Calculated properties

In2N (P63mc) by r2SCAN -> density 7.792 g/cm³, mean distance to the nearest neighbour 2.382 Å, lattice constant a 3.402 Å, lattice constant c 10.36 Å, mean distance from the In site to its 3 nearest neighbours 2.387 Å
CaBePH (P3m1) by r2SCAN -> volume 13.6 Å³ per atom
K₄CdCl₆ (#167), +1.5% equibiaxial strain in (0001) by PBEsol -> volume 28.6 Å³ per atom; vs measured: unstrained K4CdCl6 (R-3c): volume 28.41 Å³/atom (diffraction)
Na₃ReH₆ (#225) by LDA -> magnetic moment 0.20 μB per atom
MgSnF₆ (#123), P4/mmm-type order, 67% pairs of dissimilar atoms by PBEsol+D3 (remark: doubtful: it includes the strain energy of another functional's geometry) -> energy relative to the Fm-3m order 81.05 meV/atom
Ba₃Sc₂Cr₂As₂O₅ (#139), -2% equibiaxial strain in (100) by PBEsol -> volume 16.8 Å³ per atom
Si (#63) by r2SCAN (remark: doubtful) -> density of states within about 0.4 eV of the Fermi level 0.363 states/eV per atom
MoCo₃Si₂ (#123), lattice parameters set to MoRu₃Si₂ values by LDA -> magnetic moment 0.24 μB per atom